Within PET-MAD-S 1.6+D3(BJ) (machine-learned potential), Na2LiBi [P63/mmc] is found to have a mean atomic volume of 26.4 A^3/atom.
NaAg₄Br₅ [I4/mmm, #139] ((001) in-plane biaxial strain of -0.8%) was studied in hybrid DFT (HSE06), where its mean atomic volume equals 24.9 A^3/atom.
ZnTe [P6422] (-0.8% uniaxial strain along [1-100]) was studied in DFT (PBEsol), where its mean atomic volume equals 25.0 A^3/atom. In experiments on unstrained ZnTe (F-43m), the volume is 28.22 Å³/atom (diffraction).
Within DFT (r2SCAN), CdHgZn₂Te₄ [Cm, #8] (uniaxial strain ∥ [100]: +1%) is found to have a mean atomic volume of 31.9 A^3/atom.
Within hybrid DFT (HSE06), FrMnBr₃ [P6₃/mmc, #194] (remark: not the ground state) is found to have a mean atomic volume of 35.5 A^3/atom.
half-Heusler YPtSb (uniaxial strain ∥ [111]: -0.75%) was studied in DFT (r2SCAN), where its mean atomic volume equals 23.7 A^3/atom. Experiment gives unstrained YPtSb (F-43m) a volume of 23.05 Å³/atom (diffraction).
ZnAgCu [I4mm] was studied in SOGGA, where its mean atomic volume equals 13.7 A^3/atom.
Within DFT (LDA), Ca₃GaO [Pm3̄m, #221] ((001) in-plane biaxial strain of -1.6%) (remark: doubtful: the k-mesh, or the interpolation on it, may be too coarse) is found to have a mean atomic volume of 20.0 A^3/atom.
TaNbWMo [P4mm, #99] was studied in hybrid DFT (HSE06), where its mean atomic volume equals 16.6 A^3/atom.
HfZrGe₂As₂ [P4mm, #99] was studied in optPBE-vdW, where its mean atomic volume equals 19.2 A^3/atom.
AlGaN2 [P4/mmm] (3 + 3 superlattice) was studied in PET-OMAD-S+D3(BJ) (machine-learned potential), where its mean atomic volume equals 8.7 A^3/atom.
Ta₃Se [Pm3̄n, #223] was studied in hybrid DFT (HSE06), where its mean atomic volume equals 17.1 A^3/atom.
Dy₂ScInO [P4/mmm, #123] was studied in DFT (r2SCAN), where its mean atomic volume equals 20.9 A^3/atom.
Within Stillinger-Weber (force field), Cd₂ZnHgTe₄ [Pm, #6] is found to have a mean atomic volume of 32.4 A^3/atom.
HfIr2In [P4/mmm] was studied in vdW-DF2, where its mean atomic volume equals 18.5 A^3/atom.
Within MS-B86bl, TaW [Cmmm, #65] is found to have a mean atomic volume of 16.6 A^3/atom.